Computed values

We ran DFT (PBEsol) on rock-salt ZrC and found that its volume is 12.7 Å³ per atom. Experimentally, it has a volume of 12.98 Å³/atom (298 K, diffraction).
We ran DFT (PBE) on orthorhombic ZrRu2Nb2N5 (space group Imm2) (at 5 GPa) and found that its volume is 10.5 Å³ per atom.
When Ca2ZrVS6 (space group P-3m1) is calculated with DFT (PBE), the volume is 22.7 Å³ per atom.
We ran DFT (PBE) on tetragonal BiTaO4 (space group P-4m2) and found that its volume is 12.8 Å³ per atom. Experimentally, BiTaO4 (Pnna) has a volume of 13.72 Å³/atom (diffraction).
When rhombohedral GaAl6As6Sb (space group R3m) is calculated with GFN1-xTB (tight binding), the volume is 22.6 Å³ per atom.
When Si-XII is calculated with PET-OMat-S (machine-learned potential), the volume is 18.2 Å³ per atom. Experiment gives Si (Fd-3m) a volume of 20.02 Å³/atom (diffraction).
When wurtzite AlAs is calculated with RPBE, the volume is 24.4 Å³ per atom. When AlAs (F-43m) is measured, the volume is 22.67 Å³/atom (diffraction).
We ran rigid-ion Morse (force field) on tetragonal ZrTi3O8 (space group P-4m2) and found that its volume is 12.2 Å³ per atom.
We ran MACE-MPA-0 (machine-learned potential) on monoclinic TaVH (space group Cm) (+0.5% biaxial strain in the (001) plane) and found that its volume is 11.5 Å³ per atom.
When orthorhombic Fe3O2F4 (space group Pmn21) is calculated with PET-OMat-S (machine-learned potential) (remark: not the ground state), the volume is 11.8 Å³ per atom.
When TaNbP2 (space group Imm2) is calculated with DFT (PBE), the volume is 15.9 Å³ per atom.
When tetragonal NbTaMo2 (space group P4/mmm) is calculated with PET-OMAD-S (machine-learned potential), the volume is 16.3 Å³ per atom.